DFT results

| Formula | Symmetry | System | Theory | Remark | Result | observed |
|---|---|---|---|---|---|---|
| Al₂CuFe | Fm3̄m, No. 225 | - | DFT-r2SCAN | - | bulk modulus 138 GPa | - |
| Co2FeGa | Fm-3m | - | DFT-r2SCAN | - | formation energy -0.25 eV per atom | formation enthalpy = -103.2 kJ/mol (powder, 298 K, high-temperature direct synthesis calorimetry) |
| OsFeSc₄CsTe₂ | Cmmm, No. 65 | - | DFT-r2SCAN | - | volume 28.0 Å³ per atom | - |
| W₂Nb₃Si₃C | C2/m, No. 12 | - | r²SCAN+rVV10 | - | volume 14.0 Å³ per atom | - |
| AlGa₂N₃ | I4̄m2, No. 119 | - | DFT-r2SCAN | - | density 5.21 g/cm³; energy above competing phases 14 meV/atom; cohesive energy 4.89 eV/atom | - |
| Al₁₉Ti₃Zr₂Sc₄ (001) surface | Pmmm, No. 47 | - | DFT-r2SCAN | - | surface energy 1.46 J/m² | - |
| RuP4O11 | P-1 | - | DFT-HSE06 | - | calculated band gap 3.67 eV | - |
| RuNi | Pmmn, No. 59 | - | DFT-r2SCAN | - | density 10.94 g/cm³; energy above competing phases 113 meV/atom; cohesive energy 5.36 eV/atom; states at Fermi level 0.97 per eV per atom | - |
| Zn₂₃Pd₃ | P6̄, No. 174 | - | DFT-r2SCAN | - | density 8.33 g/cm³; energy above competing phases 14 meV/atom; cohesive energy 1.96 eV/atom; states at Fermi level 0.22 per eV per atom | - |
| Hf₂₆C | Im3̄m, No. 229 | - | DFT-r2SCAN | - | formation energy 0.22 eV per atom | - |
| CrTeO6 | P21 | (001) surface | r²SCAN+rVV10 | - | semilocal ionisation energy 9.17 eV; semilocal electron affinity 7.24 eV | - |
| NiLaNH₂ | P4/mmm, No. 123 | face: (0 0 1) | r²SCAN, with faces that a learned potential relaxed and DFT didn't | - | formation energy of a 5 nm particle, from slabs that a learned potential relaxed and DFT didn't -0.582 eV per atom | - |
| CaFeMoSb₂P₆O₂₄ | R3, No. 146 | - | r²SCAN+U | the magnetic order is undecided | lead of parallel spins over the best other order -2 meV per magnetic atom | - |
| La₂SiO | R3̄m, No. 166 | - | DFT-r2SCAN | - | formation energy -1.72 eV per atom | - |
| Nb2WSi2 | P4/mbm | - | DFT-r2SCAN | - | volume 15.3 Å³ per atom | - |
| Co₂ThC₂ | I4/mmm, No. 139 | - | DFT-r2SCAN | - | magnetic moment 0.00 μB per atom | - |
| strontium nickelate (SrNiO₃) | Pnma, No. 62 | - | DFT-r2SCAN | - | formation energy -1.95 eV per atom | - |
| MnHfB₄ | Cmmm, No. 65 | - | DFT-r2SCAN | - | shear modulus 208 GPa; Young's modulus 484 GPa | - |
| Ga₆ZnCu₂Ti₃ | I4/mmm, No. 139 | - | r²SCAN+rVV10 | - | volume 14.5 Å³ per atom | - |
| AlLa₂KSe₅ | I4/mcm, No. 140 | - | DFT-r2SCAN | - | bulk modulus 48 GPa | - |
| GaInMgF₆ | Pnma, No. 62 | - | DFT-r2SCAN | - | density 3.99 g/cm³; energy above competing phases 0 meV/atom; cohesive energy 4.34 eV/atom | - |
| GeSi₅ | Pbam, No. 55 | - | DFT-HSE06 | - | calculated least direct gap 1.45 eV; calculated band gap with spin-orbit coupling 1.43 eV | - |
| Na₃SeS₂ (112̄2) surface | P321, No. 150 | - | r²SCAN+rVV10 | - | surface energy 0.44 J/m² | - |
| Ag15CuCd8Ge8Se32 | P-4 | (001) surface | DFT-r2SCAN | may be polar | surface energy 0.72 J/m² | - |
| Zr₃Y₄N₈ | P4₁32, No. 213 | - | DFT-HSE06 | - | formation energy -1.74 eV per atom | - |
| SnTiAg₄S₆ | P3, No. 143 | - | DFT-r2SCAN | - | formation energy -0.54 eV per atom | - |
| beryllium molybdate (BeMoO₄) | I4̄, No. 82 | - | DFT-r2SCAN | - | density 2.46 g/cm³; energy above competing phases 13 meV/atom; cohesive energy 5.80 eV/atom | - |
| W₆TeBr₃Cl₇ (011̄2) surface | R32, No. 155 | - | PET-MAD, on structures that it relaxed and DFT didn't | on the second side of (01−12), next to W | barrier to splitting gaseous H2 by a learned potential, which relaxed the structures 1.20 eV; barrier to splitting adsorbed H2 by a learned potential, which relaxed the structures 1.54 eV; transition-state energy for splitting H2 by a learned potential, which relaxed the structures 1.20 eV; energy of H2's fragments side by side by a learned potential, which relaxed the structures 0.94 eV | - |
| Sr4Ce4O11(O2) | Pm | - | DFT-r2SCAN | - | formation energy -3.26 eV per atom | - |
| Ba₅Ge₃ | P4/ncc, No. 130 | - | DFT-r2SCAN | - | volume 38.2 Å³ per atom | volume = 37.54 Å³/atom (298 K, diffraction) |
| Sc₂CsTe₂ | I4/mmm, No. 139 | face: (0 0 1) | a learned potential, on slabs that it relaxed and DFT didn't | - | mean surface energy of the equilibrium shape, from slabs that a learned potential relaxed and DFT didn't 0.48 J/m²; share of the equilibrium shape on its main form of face, from slabs that a learned potential relaxed and DFT didn't 31 %; flatness of the equilibrium shape, from slabs that a learned potential relaxed and DFT didn't 1.82; elongation of the equilibrium shape, from slabs that a learned potential relaxed and DFT didn't 1; sphericity of the equilibrium shape, from slabs that a learned potential relaxed and DFT didn't 0.90; share of the equilibrium shape on {001}, from slabs that a learned potential relaxed and DFT didn't 31 % | - |
| Mg₂SrBa₅Si₄O₁₆ (112̄1) surface | P3m1, No. 156 | - | DFT-r2SCAN | perhaps lowered by a distortion | surface energy 1.15 J/m² | - |